First-principles data

Neutral interstitial Se in SSeW in Pmma, orthorhombic (24-atom cell) was studied in r²SCAN0+SOC (remark: doubtful: the cells may differ in a second way, such as a distortion that only some of them made, so their differences needn't come from the stated change), where its computed widest gap in the density of states around EF equals 1.722 eV and its computed HOMO-LUMO energy gap ΔEHL equals 1.722 eV. In the lab, SSeW (P3m1) shows an optical gap of 1.89 eV (film, 1 layer, 4 K, reflectance contrast and photoluminescence).

Within PBEsol, a Mg-for-Ba substitution in rhombohedral BaO₃Ti (1 in 9) is found to have a substitution energy E_sub of 2.7 eV.

Within PBEsol, a neutral Al vacancy defect (site 7 of 7) in Al₇As₂Sb₅ in Cm, monoclinic (42-atom cell) is found to have a computed HOMO-LUMO energy gap ΔEHL of 0.000 eV.

Within mBEEF, nickel aluminum oxide (NiAl₂O₄) in I4₁/amd, tetragonal (remark: doubtful: the cells may be in different spin or electronic states, so their differences needn't come from the stated change) is found to have a near-Fermi-level density of states (DOS, window half-width ≈ 0.4 eV) of 0.444 states/eV per atom and a maximum local spin moment of 1.651 μ_B.

Y4Al4O11 in Pm was studied in r²SCAN+D3(BJ), where its computed widest gap in the density of states around EF equals 2.573 eV and its computed HOMO-LUMO energy gap ΔEHL equals 2.286 eV.

intermetallic TiCu₂Ag₂Al in Amm2, orthorhombic was studied in PBEsol, where its volume per atom equals 14 Å³/atom.

Within r²SCAN-L, intermetallic LaAuGa₆ in P4/mmm, tetragonal (remark: doubtful: it includes the strain energy of another functional's geometry) is found to have a ΔHf of -0.4 eV/atom.

intermetallic Sc₃Au₂Cu in P4/mmm, tetragonal was studied in SevenNet-0 (machine-learned potential), where its bulk modulus B equals 97 GPa.

gallium selenide (Ga₂Se₅) in C2/m, monoclinic was studied in HSE06+D3(BJ), where its volume per atom equals 23 Å³/atom.

A Zn-for-Al substitution (site 1 of 2) in ordered In₁.₅Al₀.₅O₃ in R3̄, rhombohedral (1 in 4) was studied in r2SCAN, where its net spin magnetic moment per cell equals 1 μ_B and its maximum local spin moment equals 0.128 μ_B.

Within PBEsol, intermetallic V₇Fe₆ in R3̄m, rhombohedral is found to have a softest optical mode frequency at q = 0 (negative if unstable) of 118.6 cm⁻¹.

Cd5HgS3Se3 in Cm was studied in PET-OMAD-S (machine-learned potential), where its volume per atom equals 26 Å³/atom.

Within r2SCAN, a Bi-for-Ti substitution (7-fold site) in titanium selenide (Ti₅Se₄) in I4/m, tetragonal (20% Bi) is found to have an average distance from the dopant site to its 7 nearest neighbors of 3.097 Å and a relative change in volume per atom of 21.34 %.

Within MACE-MPA-0 (machine-learned potential), an Au-for-Ru substitution in intermetallic SrRuIr₂Ga₄ in R3̄m, rhombohedral (1 in 4) is found to have a substitution energy E_sub of 0.7 eV.

Within PBEsol, a neutral Al vacancy defect (site 1 of 3) in ordered In₀.₂₅Ga₀.₃₇₅Al₀.₃₇₅P in Pm, monoclinic (32-atom cell, from the pure elements) is found to have an energy of formation of 4.5 eV.

Within PBEsol, intermetallic MgSc₂Sn₂ in P4/mbm, tetragonal (remark: without LO-TO splitting) is found to have a top zone-centre optical mode of 264 cm⁻¹.